Gd3Ni6Al2 (Im-3m): calculated and measured properties

### Lattice constant a
| source | value | notes |
|---|---|---|
| PBE+U | 8.971 Å | calculated |
| experiment | 8.974 Å | diffraction |

### Volume
| source | value | notes |
|---|---|---|
| PBE+U | 16.41 Å³/atom | calculated |
| r2SCAN | 16.1 Å³/atom | calculated |
| experiment | 16.43 Å³/atom | diffraction |